tin(IV) nitride (I-43d)
functional: MACE-MPA-0 (machine-learned potential)
volume: 15 Å³/atom

AuCo<sub>4</sub>In<sub>3</sub> (P-6m2), 5 GPa
functional: SevenNet-l3i5 (machine-learned potential)
remark: doubtful: it relaxed to a cell whose proportions differ from the given one's by over 8%
volume: 16 Å³/atom

ZrGe<sub>2</sub>SiSe<sub>8</sub> (Imm2), 4 GPa
functional: r²SCAN
volume: 23 Å³/atom

zinc-blende GaP (F-43m)
functional: TPSS
volume: 21 Å³/atom
expt.: volume 20.24 Å³/atom (diffraction)

4H-elemental silver
functional: r²SCAN
volume: 17 Å³/atom
expt.: volume 18.04 Å³/atom (diffraction)

ordered Sn<sub>0.25</sub>Ge<sub>0.75</sub>Se (Pm), +3% equibiaxial strain in (001)
functional: LDA
volume: 24 Å³/atom

Cu2Al3 (P-3m1), +0.8% biaxial strain in the (0001) plane
functional: LDA
volume: 14 Å³/atom

BeIn<sub>2</sub>P<sub>2</sub>S (P-6m2)
functional: r²SCAN
volume: 23 Å³/atom

Fe<sub>2</sub>PtNi (Cmmm), -3% equibiaxial strain in (010)
functional: GGA-PBEsol
volume: 12 Å³/atom

V<sub>3</sub>GaO<sub>6</sub> (R3)
functional: GGA-PBE
volume: 21 Å³/atom

Ag<sub>3</sub>AsSe<sub>3</sub> (R3c), 1.5 GPa
functional: GGA-PBEsol
volume: 21 Å³/atom
expt.: Ag3AsSe3 (R3c) at ambient pressure: volume 23.06 Å³/atom (diffraction)

Na<sub>2</sub>InScO<sub>4</sub> (P-3m1)
functional: GGA-PBEsol
volume: 15 Å³/atom

tungsten mononitride (P6<sub>3</sub>mc)
functional: GGA-PBEsol
volume: 12 Å³/atom
expt.: WN (P-6m2): volume 10.23 Å³/atom (diffraction)

SrPd<sub>5</sub> (P6/mmm)
functional: GGA-PBE
volume: 19 Å³/atom
expt.: volume 18.66 Å³/atom (diffraction)

In2PN (P3m1)
functional: MACE-MPA-0 (machine-learned potential)
volume: 21 Å³/atom

ordered Ge<sub>0.5</sub>Si<sub>2.5</sub>C (Pmm2), +1% equibiaxial strain in (001)
functional: GGA-PBE
volume: 15 Å³/atom